Computed values

crystal, space group, method, result, measured
CaGa2Ge2, I4/mmm, r2SCAN, formation energy -0.2 eV/atom, -
calcite-type CrBO₃, -, r2SCANh, volume 9 Å³/atom, volume = 8.59 Å³/atom (diffraction)
Ba1 O7 U2, I4₁/amd, r2SCAN, density 7.84 g/cm³; energy above competing phases -21 meV/atom; cohesive energy 6.66 eV/atom, -
H2 Li1 O4 P1, Fdd2, HSE06, calculated least direct gap 7.94 eV, -
Ba1 S2 Zn1, Pnma, r2SCAN+rVV10, volume 24 Å³/atom, -
β-Mg2P2O7, C2/m, r2SCAN, calculated least direct gap 6.58 eV, -
Cl3 O3 S2, P1, r2SCAN+D4, density 2.04 g/cm³, -
Ge1 Mn1 O3, C2/m, r2SCAN+U, formation energy -1.9 eV/atom, -
Rb3 S4 Ta1, I-43m, r2SCAN, density 3.57 g/cm³; energy above competing phases 53 meV/atom; cohesive energy 4.21 eV/atom, -
Mg1 O6 Te1 W1, P2₁2₁2, PBE, calculated band gap 3.5 eV, -
Ba1 Cu1 Sb1 Se3, Cmcm, r2SCAN+rVV10, magnetic moment 0.0 μB/atom, -
Rb2Co2O5, R32, r2SCAN, density 3.39 g/cm³; cohesive energy 4.13 eV/atom, -
Cl9 La2 Y1, P6₃, HSE06, volume 33 Å³/atom, -
Ca1 O7 W2, Cmc2₁, r2SCAN, density 6.53 g/cm³; energy above competing phases 70 meV/atom; cohesive energy 6.37 eV/atom, -
Ba1 N4 P2, Imm2, r2SCAN, shear modulus 97 GPa; Young's modulus 236 GPa, -
Be4 Hg1 S5, I-4, r2SCAN+rVV10, formation energy -1.0 eV/atom, -
Ba3 O4 Si1 Te1, P1, PBE, magnetic moment 0.0 μB/atom, -
Br5 Rb1 Tl4, Immm, rev-vdW-DF2, magnetic moment 0.0 μB/atom, -
Co1 O2, Pnnm, r2SCAN+U, density 6.03 g/cm³; states at Fermi level 0.021 per eV per atom, -
Br4 Cl1 H3 O2, P1, HSE06+D3, calculated band gap 3.5 eV, -
B1 Li1 Si2, I-42d, PBE, formation energy -0.1 eV/atom, -
Al1 B1 Ca1 O4, I-4, HSE06, calculated least direct gap 7.39 eV, -
H2 Na1 O4 P1, Cc, HSE06, calculated band gap 7.6 eV, -
Mg1 N4 Ti1 V2, P-3m1, r2SCAN, calculated band gap 0.0 eV, -
Te1 Zn1, P6₄22, "an optimally tuned hybrid (PBE-based, with a spin-orbit correction)", "calculated excess of the least direct gap over the band gap, by the optimally tuned hybrid 0.03 eV", -
B1 F1 Na1 O4 P1, Cc, r2SCAN, magnetic moment 0.0 μB/atom, -
WReB4, Pmm2, r2SCAN, calculated band gap 0.0 eV, -
Al3 Eu1 Ga1 Ni1, Cmcm, r2SCAN, formation energy -0.5 eV/atom, -
B2 C2 Lu1, P4/mbm, r2SCAN, magnetic moment 0.0 μB/atom, -
TmPtSb, F-43m, r2SCAN, volume 23 Å³/atom, -
Be1 C1 N2, Pna2₁, r2SCAN, density 3.32 g/cm³; cohesive energy 5.72 eV/atom, -
F5 Fe2 Li1 O1, I4₁md, r2SCAN+U, magnetic moment 0.0 μB/atom, -